Calculated properties

As measured, bulk Li2O (Fm-3m) has an optical gap of 6.6 eV (optical absorption). The (111) surface of Li2O (Fm-3m) (16.0 Å film) was studied in DFT-PBE, where its computed band gap Eg equals 2.96 eV.
Within HSE03, an Al1 Ga1 In1 P3(112̄0) slab (P3m1) (4.0 Å thin film) is found to have a computed band gap Eg of 2.49 eV.
Al1 O4 Ta1 (P2/c) was studied in HSE06@PBE, where its computed band gap Eg equals 5.54 eV.
Measurements on bulk RbBr (rocksalt, Fm-3m) find a band gap of 7.4 eV. Within DFT (LDA), the (110) surface of CsCl-type RbBr (Pm-3m) (14.4 Å film) is found to have a computed band gap Eg of 3.70 eV.
Within PBE0@PBE, the (110) surface of Li3Cl2I (I4/mmm) (11.0 Å film) is found to have a computed band gap Eg of 6.48 eV.
Measurements on Hf1 O2 (phase not stated) find a band gap of 5.68 eV (approximate value). Within HSE06@PBE, Hf1 O2 (P2₁2₁2) is found to have a computed band gap Eg of 5.68 eV.
Within RPBE, Cd2 Cl6 K1 Rb1 (P4/mmm) is found to have a computed band gap Eg of 1.94 eV.
Al2 C1 Te1 (R3m) was studied in HSEsol, where its computed band gap Eg equals 0.43 eV.
The (010) surface of Sb4Te5Se (Cm) (4.2 Å film) was studied in DFT-PBEsol, where its computed band gap Eg equals 1.25 eV.
Within DFT-PBEsol, TlAlF4 (P4/mmm) is found to have a computed band gap Eg of 4.16 eV.
Within HSE06@PBE, a zincblende SnC(110) slab (slab thickness 3.6 Å, H-passivated) is found to have a computed band gap Eg of 3.77 eV.
Measurements on GaAs (phase not stated) find a band gap of 1.43 eV (low-temperature grown). wurtzite GaAs (P63mc) was studied in HSE03, where its computed band gap Eg equals 1.26 eV.